DFT-r2SCAN predicts that Ti8C4N (space group R-3m) has an energy of formation of -1.02 eV per atom.
DFT-r2SCAN gives keithconnite (Pd₂₀Te₇) an energy of formation of -0.28 eV per atom.
DFT-r2SCAN gives tetragonal Mn-Ru-Al compound Mn₄RuAl₅ (space group P4/m) an energy of formation of -0.38 eV per atom.
DFT-r2SCAN gives ErCu4Ge2 (space group P42/mnm) an energy of formation of -0.35 eV per atom.
r²SCAN+rVV10 gives Ag2MgGeO4 (space group Pc) an energy of formation of -1.51 eV per atom.
DFT-r2SCAN predicts that orthorhombic BaY₂S₄ (barium yttrium sulfide) (space group Pnma) has an energy of formation of -2.49 eV per atom.
r²SCAN+U gives monoclinic Li₄Mo₃O₈ (lithium molybdenum oxide) (space group C2) an energy of formation of -2.08 eV per atom.
r²SCAN+rVV10 gives tetragonal SrTi₂Bi₂O (strontium titanium bismuth oxide) (space group P4/mmm) an energy of formation of -1.39 eV per atom.
DFT-r2SCAN predicts that Magnéli phase V5O9 (space group P-1) has an energy of formation of -2.69 eV per atom. In experiments on it, the formation enthalpy is -3393 kJ/mol (powder, 298.15 K, combustion calorimetry).
r²SCAN+rVV10 gives tetragonal CuGa₂Te₄ (copper gallium telluride) (space group I-42m) an energy of formation of -0.28 eV per atom.
DFT-r2SCAN gives YRh5 (space group P6/mmm) an energy of formation of -0.32 eV per atom.
rev-vdW-DF2 predicts that rhombohedral InGeTe₃ (space group R-3) has an energy of formation of -0.16 eV per atom.
DFT-r2SCAN predicts that cubic Ti-Mo compound TiMo₇ (space group Im-3m) has an energy of formation of -0.09 eV per atom.
DFT-r2SCAN gives Mn2Fe3Ge (space group I41/amd) an energy of formation of -0.01 eV per atom.
DFT-r2SCAN predicts that trigonal Hf₂N₂Se (space group P-3m1) has an energy of formation of -1.90 eV per atom.
DFT-HSE06 gives trigonal Bi₄MgTe₇ (bismuth magnesium telluride) (space group P-3m1) an energy of formation of -0.38 eV per atom.